Computed values

Ti6NiPt in Pm-3, No. 200 (1 + 1 superlattice) was studied in DFT-PBEsol, where its mean atomic volume equals 14.9 A^3/atom.

Within optPBE-vdW, Ca2GeSiN4 in I-4, No. 82 is found to have a mean atomic volume of 12.9 A^3/atom.

Within DFT (LDA), CsAlAsH in P3m1, No. 156 is found to have a mean atomic volume of 23.3 A^3/atom.

When UAsSe (P4/nmm) is measured, the volume is 22.11 Å³/atom (diffraction). UAsSe in P4/nmm, No. 129 was studied in DFT-r2SCAN, where its mean atomic volume equals 23.2 A^3/atom.

Within EAM (force field), Co4CuAg in P4/mmm, No. 123 (1 + 1 superlattice) is found to have a mean atomic volume of 12.4 A^3/atom.

In experiments on YB2 (P6/mmm), the volume is 11.98 Å³/atom (diffraction). Within DFT-HSE06, AlB2-type yttrium diboride in P6/mmm, No. 191 is found to have a mean atomic volume of 12.0 A^3/atom.

Within SG4, ZrNbAl in P4/nmm, No. 129 is found to have a mean atomic volume of 19.0 A^3/atom.

Within DFT (LDA), Mn2Co2SiGe in P-3m1 (2 + 2 superlattice) is found to have a mean atomic volume of 10.9 A^3/atom.

BaAu2Al2 in P4/nmm, No. 129 was studied in rSCAN, where its mean atomic volume equals 22.7 A^3/atom.

As measured, TiO2 (P42/mnm) has a volume of 10.41 Å³/atom (diffraction). Within LAK, titanium dioxide-II is found to have a mean atomic volume of 10.5 A^3/atom.

ZrTiSi in P4/nmm (1 + 1 superlattice) was studied in DFT-PBEsol, where its mean atomic volume equals 17.4 A^3/atom.

Within r2SCAN+D3(BJ), W2HfVS8 in Pmm2, No. 25 (1 + 1 superlattice) is found to have a mean atomic volume of 18.8 A^3/atom.

Sc2TaNbN4 in R3m (2 + 2 superlattice) was studied in DFT-PBEsol, where its mean atomic volume equals 10.7 A^3/atom.

Measurements on GaP (F-43m) find a volume of 20.24 Å³/atom (diffraction). Within DFT-PBEsol, wurtzite gallium phosphide is found to have a mean atomic volume of 20.1 A^3/atom.

Mo4Fe in I4/m, No. 87 was studied in DFT-PBEsol, where its mean atomic volume equals 14.6 A^3/atom.

AgAuIn4 in P4/nbm, No. 125 (1 + 1 superlattice) was studied in PET-MAD-S 1.6 (machine-learned potential), where its mean atomic volume equals 22.5 A^3/atom.